First-principles data

Crystal, Space group, Case, Theory, Cell volume per atom [Å³ per atom], measured
In₃Al₂N₃Sb₂, Imm2, -, r2SCAN, 20, -
NbRu4Al3, P4/mmm, -, r2SCAN, 14, -
C₆H₄F₈N₂O₆, P1̄, +1.6% equibiaxial strain in (100), HSE06+D3, 11, "unstrained C6H4F8N2O6 (P-1): volume = 11.69 Å³/atom (293 K, diffraction)"
HfZrMo₄O₁₆, Pm, +0.8% equibiaxial strain in (001), PBEsol, 18, -
V4W, R-3m, -, r2SCAN, 14, -
FeTi₂Te₄, C2/m, -, PBEsol, 21, -
Co3Pt4Cu5, P3m1, -0.75% uniaxial strain along [11-20], r2SCAN, 13, -
Ga₃BP₄, P4̄m2, P4̄m2-ordered, PET-OMAD-S (machine-learned potential), 18, -